Calculated properties

crystal & symmetry & case & method & remark & result & experiment \\
\hline
Cd4SeTe3 & Cm & -2.4% biaxial strain in the (100) plane & PW91 & - & hole effective mass (harmonic mean over directions) 0.152 m_0; ΔE vs. the undeformed cell 8.488 meV atom⁻¹; mean in-plane stress σ_∥ (positive = tensile) -1.696 GPa & - \\
NaOTl & P6_3mc & ε_biax = +0.5% in the (0001) plane & DFT (LDA) & - & hole effective mass (harmonic mean over directions) 1.544 m_0 & - \\
Zn4Te3S & Cc & P1 order with 42% unlike pairs & PBE+D3(BJ) & - & hole effective mass (harmonic mean over directions) 0.248 m_0 & - \\
Hf2O6Sn & P-3m1 & at 10 GPa & DFT-PBEsol & - & hole effective mass (harmonic mean over directions) 0.965 m_0 & - \\
BeF4Ge & Pnma & - & RPBE & doubtful & hole effective mass (harmonic mean over directions) 2.996 m_0 & - \\
In2SeTe & Cm & - & DFT-r2SCAN & - & hole effective mass (harmonic mean over directions) 0.176 m_0 & - \\
GeSc2Se2Te2 & Imm2 & - & DFT-PBE & doubtful & hole effective mass (harmonic mean over directions) 0.279 m_0 & - \\
O6SnSr2Ti & P4/mmm & - & DFT-PBE & doubtful & hole effective mass (harmonic mean over directions) 1.105 m_0 & - \\
wurtzite CdS & P6_3mc & - & DFT-PBE & - & hole effective mass (harmonic mean over directions) 0.327 m_0 & hole mass = 0.8 m_e (300 K) \\
Mo2S3Se5W2 & Cm & ε_biax = -1% in the (100) plane & GFN1-xTB (tight binding) & - & hole effective mass (harmonic mean over directions) 1.374 m_0 & - \\
ScInSi2O7 & C2 & -1% biaxial strain in the (010) plane & DFT-PBEsol & - & hole effective mass (harmonic mean over directions) 2.222 m_0; ΔE vs. the undeformed cell 2.008 meV atom⁻¹; mean in-plane stress σ_∥ (positive = tensile) -2.510 GPa & - \\
Sc2AlN3 & Immm & on the lattice of Sc2GaN3 & LAK & - & hole effective mass (harmonic mean over directions) 0.429 m_0 & - \\
Cd3MnTe4 & Pmm2 & - & DFT-r2SCAN & - & hole effective mass (harmonic mean over directions) 0.297 m_0; highest spin magnetic moment among all atomic sites 4.394 μ_B & - \\
rhombohedral MoS2 & - & ε_biax = +0.5% in the (0001) plane & non-SCC DFTB+LJ (tight binding) & - & hole effective mass (harmonic mean over directions) 0.627 m_0 & unstrained MoS2 (2H, P63/mmc): hole mass = 0.8 m_e (in the basal plane, 20 K, ARPES) \\
HfZrO4 & Pc & +2.25% uniaxial strain along [001], other dimensions held & DFT-PBEsol & doubtful & hole effective mass (harmonic mean over directions) 2.529 m_0 & - \\
ClH2La & P6/mmm & - & DFT-r2SCAN & doubtful & hole effective mass (harmonic mean over directions) 0.370 m_0 & - \\
Sb2SeTe2 & - & sheet, uniaxial ε = -0.75% along the shortest lattice translation & WC & doubtful & hole effective mass (harmonic mean over directions) 0.570 m_0 & - \\
InGaAlP3 & P3m1 & +2.25% biaxial strain in the (11-20) plane, other dimensions held & PBE+D3(BJ) & - & hole effective mass (harmonic mean over directions) 0.248 m_0 & - \\
O4SiTi & F-43m & at the lattice parameters of GeSiO4 & DFT-r2SCAN & doubtful & hole effective mass (harmonic mean over directions) 1.591 m_0 & - \\
Ba2LaNbS6 & C2/m & ε_biax = +0.8% in the (001) plane & WC & - & hole effective mass (harmonic mean over directions) 1.304 m_0 & - \\
HfO8Zr3 & P-4m2 & - & DFT-PBEsol & doubtful & hole effective mass (harmonic mean over directions) 1.615 m_0 & - \\
Hf3N8Si3 & P-6 & - & DFT-PBEsol & doubtful & hole effective mass (harmonic mean over directions) 4.373 m_0 & - \\
BaPbZr2O6 & Pmm2 & +1.5% uniaxial strain along [001] & DFT (LDA) & doubtful & hole effective mass (harmonic mean over directions) 1.784 m_0 & - \\
CaCs2O12V4 & P4/mmm & - & DFT-r2SCAN & - & hole effective mass (harmonic mean over directions) 2.763 m_0 & - \\
Al2BiLaO6 & R32 & - & WC & doubtful & hole effective mass (harmonic mean over directions) 1.338 m_0 & - \\
GeHfMg2O6 & Cc & - & DFT-PBE & - & hole effective mass (harmonic mean over directions) 7.174 m_0 & - \\
CO6Si2 & C222 & - & AM05 & doubtful & hole effective mass (harmonic mean over directions) 2.442 m_0 & - \\
Br6K5Rb & C2/m & - & DFT-r2SCAN & - & hole effective mass (harmonic mean over directions) 1.338 m_0 & - \\
SeTeW & P-6m2 & ε_biax = +0.75% in the (0001) plane & PBE+D3(BJ) & doubtful & hole effective mass (harmonic mean over directions) 0.580 m_0 & - \\
Be5O6Zn & Cm & - & DFT-PBE & doubtful & hole effective mass (harmonic mean over directions) 1.681 m_0 & - \\
Cu2InO4Sc & P-3m1 & - & DFT-PBE & doubtful & hole effective mass (harmonic mean over directions) 2.555 m_0 & - \\
AlGa2N3 & P3m1 & strained +2.25% in shear between [1-100] and [0001] & WC & - & hole effective mass (harmonic mean over directions) 0.447 m_0 & - \\